Computed values

Task: estimate the r2SCAN result for orthorhombic AuPb2 (Pnma).
Answer: volume per atom 28.6 Å³/atom
In experiments on AuPb2 (I4/mcm), the volume is 25.13 Å³/atom (diffraction).

Q: What does r2SCAN give for rhombohedral Na3AgSe2 (R-3c)?
A: The E_form is -0.98 eV per atom.

Q: What does r2SCAN+U give for MgMnSiO4 (Pnma)?
A: The volume per atom is 11.1 Å³/atom.

Q: What does HSEsol give for orthorhombic K2AgP (Cmcm)?
A: The E_form is -0.38 eV per atom.

Q: What does r2SCAN give for rhombohedral KCuNb2S4 (R3m)?
A: The volume per atom is 18.2 Å³/atom.

Q: What does r2SCAN give for orthorhombic Cu3MnO4 (Pmma)?
A: The calculated density is 5.87 g/cm^3, the decomposition energy ΔEd (compound minus competing phases) is 16 meV/atom and the atomization energy per atom is 4.43 eV per atom.

Q: What does r2SCAN give for orthorhombic Tl2Te (thallous telluride) (Immm)?
A: The net magnetic moment μ is 0.00 Bohr magnetons per atom.

Task: estimate the r2SCAN+U result for CuNiCl3 (Cmc21).
Answer: volume per atom 19.4 Å³/atom

Task: estimate the r2SCAN+U result for LiCuFe2F8 (P-1).
Answer: highest magnetic moment on any atom 4.05 Bohr magnetons, magnetisation μ0M 0.00 T and FM stabilisation energy against the most favourable competing order -21 meV per magnetic atom

Task: estimate the r2SCAN result for tetragonal Be4SiN4 (P-4m2).
Answer: volume per atom 7.5 Å³/atom

Q: What does r2SCAN+rVV10 give for cubic Ba3SbI3 (I4132)?
A: The E_form is -1.83 eV per atom.

Q: What does r2SCAN give for hexagonal Sr2Cu3Ga (P6/mmm)?
A: The volume per atom is 22.9 Å³/atom.